DFT results

Compound & Space group & System & expt. & Theory & Remark & Result \\
\hline
monoclinic Nb4PdPt3Ge4 & Pm, No. 6 & - & - & PET-OMat-S (machine-learned potential) & - & heat of formation -0.54 eV per atom \\
M'-YTaO4 & - & - & optical gap 5.1 eV (at an unstated temperature, from absorption and luminescence, on a powder) & HSE & - & calculated largest energy gap near the Fermi level 5.625 eV; calculated energy gap between occupied and unoccupied states 5.625 eV \\
orthorhombic Ba2Pd3As3 & Immm, No. 71 & neutral V_Ba defect (next to 6 As and 8 Pd), 32-atom cell & - & r²SCAN & - & density of states within about 0.4 eV of the Fermi energy 0.429 states/eV per atom \\
trigonal Ag2Cu & P-3m1, No. 164 & Cd_Ag defect (site 1 of 3), 1 in 24 & - & HSE12 & - & density of states within about 0.4 eV of the Fermi energy 0.213 states/eV per atom \\
tetragonal Au6Si & P4/mmm, No. 123 & Cu_Au defect (site 2 of 3), 1 in 24 & - & LDA & doubtful: it includes the strain energy of another functional's geometry & substitution energy 0.03 eV \\
Cd2HgZn2Te5 & Cm & neutral Cd vacancy (site 2 of 2), 30-atom cell & - & r²SCAN & - & average outward displacement of the defect's nearest neighbors -0.276 Å; greatest distance moved by any host atom 0.290 Å \\
cubic Nb3Ir & Pm-3n, No. 223 & Ag_Ir defect, 1 in 8 & - & r2SCAN+SOC & - & density of states within about 0.4 eV of the Fermi energy 0.747 states/eV per atom \\
rhombohedral Fe2SnBiO6 & R3, No. 146 & Ir_Fe defect (3-fold site), 1 in 8 & - & r²SCAN & not the ground state & unit-cell edge length a 5.454 Å; c lattice constant 14.30 Å; mean distance between the dopant and its 3 nearest neighbours 2.029 Å; volumetric strain based on volume per atom 0.425 % \\
V2Co & I4/mcm & - & - & MACE-MPA-0 (machine-learned potential) & - & elastic stiffness constant C44 39.67 GPa; highest Γ-point phonon frequency of the simulation cell 219.2 cm-1; isotropic Poisson ratio (VRH) 0.399 \\
orthorhombic CuBiHfS4 & Imma, No. 74 & neutral V_Hf defect, 28-atom cell, from the pure elements & - & r²SCAN & - & ΔEf 7.71 eV \\
HfTi2Sb & Cmcm & (001) surface, 3.9 Å film & - & GGA-PBEsol & - & calculated E_gap 0.00 eV \\
monoclinic ordered Hg0.6Zn0.4Te & C2, No. 5 & Ag_Hg defect (site 2 of 2), 1 in 9 & - & GGA-PBEsol & - & substitution energy 0.57 eV \\